Simulation summary

Within HSE06@PBE, YTaO4 (space group P-4m2) is found to have a calculated band gap of 4.40 eV. Experiment gives YTaO4 (phase not stated) an optical gap of 5.1 eV (undoped, absorption and luminescence spectra).
SrPbO3 (space group I4/mcm, No. 140) (in the BaPbO3 lattice) was studied in PBEsol+D3(BJ) (remark: doubtful: the gap is so narrow that the bands may be crossed or inverted), where its calculated band gap equals 0.11 eV. When unstrained SrPbO3 (Pnma) is measured, the band gap is 1.76 eV (optical).
Within HSE06, villiaumite (NaF) (at p = 9 GPa) is found to have a calculated band gap of 9.48 eV. When NaF (Fm-3m) at ambient pressure is measured, the band gap is 11.5 eV (approximate).
PdTe2 (space group P-3m1, No. 164) (+3.6% biaxial strain parallel to (0001), zero out-of-plane strain) was studied in RPBE, where its calculated band gap equals 0.00 eV. Experimentally, unstrained PdTe2 (P-3m1) has a band gap of 0 eV (a metal, no gap).
Within GW (G₀W₀@PBE), AlAs (uniaxial strain ε = -1.2% along [001]) is found to have a calculated band gap of 1.94 eV. Experimentally, unstrained AlAs (cubic, F-43m) has a band gap of 2.16 eV (indirect).
Within GW (G₀W₀@PBE), K3Sb (space group P6_3/mmc, No. 194) is found to have a calculated band gap of 0.71 eV. In experiments on it, the band gap is 1.1 eV (hexagonal, Na3As type, n-type).
Within PBE, VW2CN2 (space group P3m1) is found to have a calculated band gap of 0.00 eV.
Within HSE06, Ba3ZrPb2O9 (space group P-3m1, No. 164) is found to have a calculated band gap of 2.29 eV.
SrSeS (space group Cc) (on the lattice of BaSeS) was studied in PBE0@PBE, where its calculated band gap equals 2.51 eV.
Within PBE, HfVN2 (space group Imm2) is found to have a calculated band gap of 0.00 eV.
W2MoO9 (space group Cmmm, No. 65) (ε_biax = +4.5% in the (001) plane) was studied in HSE06@PBE, where its calculated band gap equals 1.80 eV.
Be4HfTi3Si4 (space group P2/m, No. 10) (shear strain of +3% between the [010] and [001] directions) was studied in PBEsol, where its calculated band gap equals 0.00 eV.
ordered Hf0.5Zr0.5O2 (space group P-4m2, No. 115) (uniaxial strain ε = +1.2% along [001]) was studied in GW (G₀W₀@PBE), where its calculated band gap equals 5.95 eV.
SiS2-type BeBr2 was studied in PBE+D3, where its calculated band gap equals 5.37 eV.
MgV2O6 (space group C2/m, No. 12) (uniaxial strain ε = -0.8% along [100]) was studied in PBEsol, where its calculated band gap equals 2.55 eV.
ordered Mg0.25Zn0.75O (space group Amm2, No. 38) (uniaxial strain ε = -1% along [010]) was studied in WC, where its calculated band gap equals 1.21 eV. Measurements on Mg0.25Zn0.75O (alloy, P63mc) find a band gap of 3.83 eV (film, optical absorption).